DFT results

wurtzite BeSe in P63mc / DFT (LDA) / calculated smallest direct gap 3.880 eV; vs measured: BeSe (zincblende, F-43m): smallest direct gap 5.5 eV (direct gap at zone centre)
K4SrSe2F2 in P4/mmm / HSE06+D3(BJ) / calculated smallest direct gap 2.180 eV
ordered Hg0.2Zn0.8S0.6Se0.4 in Cm / HSE06@PBE / calculated smallest direct gap 1.121 eV
MgCdTe2 in R3m / r2SCAN+rVV10 / calculated smallest direct gap 1.849 eV
ordered Ba0.5Ca0.5TiO3 in P4/mmm / DFT (LDA) / calculated smallest direct gap 1.956 eV
PbO, sheet, +0.5% biaxial strain in its plane / DFT-PBEsol / calculated smallest direct gap 2.562 eV
1T-tin diselenide in P-3m1, applied [1-100]–[11-20] shear of +1.5% / HSE06@PBE / calculated smallest direct gap 1.461 eV; vs measured: unstrained SnSe2 (CdI2 type, P-3m1): smallest direct gap 1.62 eV (single crystal, 300 K, forbidden direct transitions, optical absorption edge)
CdPtH6 in R-3 / DFT-PBEsol / calculated smallest direct gap 2.298 eV
sodium tantalate in R-3 / PBE0@PBE / calculated smallest direct gap 7.272 eV; vs measured: NaTaO3 (perovskite, Pnma): band gap 4.0 eV (approximate)
lutetium tantalate in P-4m2 / HSE06@PBE / calculated smallest direct gap 4.965 eV
ordered MoSe0.5Te1.5 in P3m1 / HSE06@PBE / calculated smallest direct gap 1.371 eV
ordered Ga1.5Al0.5O3 in Cm / mBJ / calculated smallest direct gap 4.890 eV; vs measured: Ga1.5Al0.5O3 (alloy, monoclinic beta, C2/m): band gap 5.15 eV (film, XPS energy loss onset)
RbLiPb2Cl6 in P4/mmm, on the lattice of CsLiPb2Cl6 / DFT (LDA) / calculated smallest direct gap 1.548 eV
Ge2PBr, atomically thin sheet, +2.4% uniaxial strain along the shortest lattice vector, other dimensions fixed / HSE06@PBE / calculated smallest direct gap 1.660 eV
AgAuI2 in P3m1 / DFT-HSE06 / calculated smallest direct gap 1.298 eV
ordered InTe0.5Se0.25S0.25, atomically thin sheet / DFT-PBE / calculated smallest direct gap 1.017 eV